First-principles data

With DFT-LDA, we obtain for orthorhombic CoPd(100) surface in Pmmn (5.3 Å thick) a net magnetic moment μ of 1.1 Bohr magnetons per atom.

With hybrid DFT (HSE06), we obtain for triclinic Ti₂NbVO₈ in P1 a net magnetic moment μ of 0.2 Bohr magnetons per atom.

Calculations on orthorhombic Ni₃Fe(100) surface in Pmmn (8.0 Å thick) with DFT (PBE) yield a net magnetic moment μ of 1.2 Bohr magnetons per atom.

Calculations on TiVO4 in Pmn21 with DFT (PBEsol) yield a net magnetic moment μ of 0.2 Bohr magnetons per atom.

With DFT (PBEsol), we obtain for orthorhombic CrFeAs₂(010) surface in Pmc2₁ (12.1 Å thick) a net magnetic moment μ of 0.7 Bohr magnetons per atom.

With DFT (PBE), we obtain for CoCrFeO4 in Imma (remark: not the ground state) a net magnetic moment μ of 1.0 Bohr magnetons per atom. In the lab, CoCrFeO4 (spinel, Fd-3m) shows a saturation moment per atom of 0.143 μB (4 K).

Calculations on L12 Fe₃Ni(111) surface (8.0 Å thick) with DFT (PBEsol) yield a net magnetic moment μ of 2.0 Bohr magnetons per atom.

With DFT (PBE), we obtain for tetragonal RuFe₂Ni(110) surface in P4/mmm (8.4 Å thick) a net magnetic moment μ of 1.8 Bohr magnetons per atom.

Calculations on rutile vanadium dioxide(001) surface (7.0 Å thick) with WC yield a net magnetic moment μ of 0.2 Bohr magnetons per atom.

Calculations on monoclinic Hf₂TiCo₃Ge₂Si in Pm with DFT (PBEsol) (remark: doubtful) yield a net magnetic moment μ of 0.0 Bohr magnetons per atom.

Calculations on MnNiAl2 in P4/mmm with DFT (PBEsol) yield a net magnetic moment μ of 0.5 Bohr magnetons per atom. When Ni0.5Mn0.5Al (alloy, Pm-3m) is measured, the saturation moment per atom is 0.385 μB (4 K, vibrating sample magnetometry).

Calculations on a 2D form of trigonal CrAsBr in P3m1 (4-layer slab) with rev-vdW-DF2 yield a net magnetic moment μ of 0.7 Bohr magnetons per atom.